At the PBE level, Zn3InAlO6 [R3m, No. 160] (ε_[11-20] = +1.5%, uniaxial) shows a mean atomic volume of 12.0 Å3/atom. According to PBE, RbLi6BiO6 [R-3m, No. 166] has a mean atomic volume of 11.2 Å3/atom. According to MACE-MPA-0 (machine-learned potential), RuNbO4 [Cmmm, No. 65] (-2.4% equibiaxial strain in (001)) has a mean atomic volume of 11.4 Å3/atom. In experiments on LaCoO3 (Pm-3m), the volume is 11.15 Å³/atom (diffraction). At the SevenNet-l3i5 (machine-learned potential) level, LaCoO3 [Imma, No. 74] shows a mean atomic volume of 12.0 Å3/atom. At the PBEsol level, Fe2Mo [P63/mmc, No. 194] (remark: doubtful) shows a mean atomic volume of 11.7 Å3/atom. According to PET-OMat-S (machine-learned potential), WMo6 [Fmmm, No. 69] (+1.5% equibiaxial strain in (001)) has a mean atomic volume of 16.1 Å3/atom. At the PET-OMAD-S (machine-learned potential) level, Ca6PBiCl6 [P4/mmm] shows a mean atomic volume of 27.6 Å3/atom. At the GFN1-xTB (tight binding) level, Ti3CN2 [C2/m, No. 12] (Immm atomic arrangement) shows a mean atomic volume of 9.4 Å3/atom. Measurements on unstrained SiC (51-layer polytype, R3m) find a volume of 10.34 Å³/atom (diffraction). At the PBEsol level, 51R-SiC [R3m, No. 160] (ε_[0001] = -0.75%, uniaxial) shows a mean atomic volume of 10.3 Å3/atom. At the EAM (force field) level, PtNi2 [P-3m1] shows a mean atomic volume of 12.0 Å3/atom. At the optB88-vdW level, PtGe3S2Se2 [Imm2] shows a mean atomic volume of 20.7 Å3/atom. According to PBE, BiRuO3 [R3c, No. 161] (-3.6% equibiaxial strain in (0001)) has a mean atomic volume of 12.6 Å3/atom. As measured, Ti2N (I41/amd) at ambient pressure has a volume of 12.58 Å³/atom (diffraction). At the PBEsol level, δ′-Ti2N (pressurized to 5 GPa) shows a mean atomic volume of 12.0 Å3/atom. According to r2SCAN, IrCuAl [C2/m, No. 12] has a mean atomic volume of 13.2 Å3/atom. According to PBE, TiVSi2 [Pmm2, No. 25] has a mean atomic volume of 14.1 Å3/atom. According to MACE-MPA-0 (machine-learned potential), CaVSi [P4/nmm, No. 129] has a mean atomic volume of 21.1 Å3/atom. In the lab, Ag2Se (P212121) shows a volume of 19.86 Å³/atom (290 K, diffraction). According to WC, Ag2Se [Pn-3m] has a mean atomic volume of 29.4 Å3/atom. According to PET-OMAD-S (machine-learned potential), Zr2Sn3Al3 [P-4m2, No. 115] has a mean atomic volume of 19.9 Å3/atom. At the PET-MAD-S 1.6+D3(BJ) (machine-learned potential) level, SeS2 [C2, No. 5] (+1% equibiaxial strain in (010)) (remark: doubtful: it relaxed to a cell whose proportions differ from the given one's by over 8%) shows a mean atomic volume of 26.5 Å3/atom. According to PBE, CsCl-type BeNi has a mean atomic volume of 8.9 Å3/atom. According to PET-OMat-S (machine-learned potential), Ru3Ni [Immm] has a mean atomic volume of 13.3 Å3/atom. At the PBE level, Mn3Au2Al [Fd-3m, No. 227] shows a mean atomic volume of 16.8 Å3/atom. When Ni3Fe (Pm-3m) is measured, the volume is 11.14 Å³/atom (diffraction). According to PBEsol, L12 Ni3Fe has a mean atomic volume of 10.6 Å3/atom. At the SevenNet-l3i5 (machine-learned potential) level, Sr2ZrNbO6 [P4/mmm, No. 123] shows a mean atomic volume of 14.2 Å3/atom. Experimentally, unstrained ZnO (P63mc) has a volume of 11.90 Å³/atom (293 K, diffraction). According to PET-OMAD-S (machine-learned potential), ZnO (+3% equibiaxial strain in (11-20)) has a mean atomic volume of 12.1 Å3/atom. At the r2SCAN level, Sc2TaNbO8 [I-4, No. 82] (-3% equibiaxial strain in (001)) shows a mean atomic volume of 10.5 Å3/atom. According to PBEsol, Y6ZnInC2 [P4/mmm, No. 123] has a mean atomic volume of 22.8 Å3/atom. According to PBEsol, Nb3AlC2 [P63/mmc, No. 194] (-1% equibiaxial strain in (0001)) has a mean atomic volume of 13.0 Å3/atom. According to PBE, NiCoIn [P63/mmc] (at 16 GPa) has a mean atomic volume of 12.8 Å3/atom. As measured, SrO2 (I4/mmm) has a volume of 13.76 Å³/atom (diffraction). At the PBEsol level, SrO2 [I41/amd, No. 141] shows a mean atomic volume of 19.1 Å3/atom. Experimentally, Al2O3 (R-3c) has a volume of 8.50 Å³/atom (diffraction). According to PBE, Al2O3 [R-3, No. 148] has a mean atomic volume of 9.2 Å3/atom. At the PET-OMat-S+D3(BJ) (machine-learned potential) level, Zr2I3Br3 [Pm] (at 1 GPa) shows a mean atomic volume of 31.7 Å3/atom.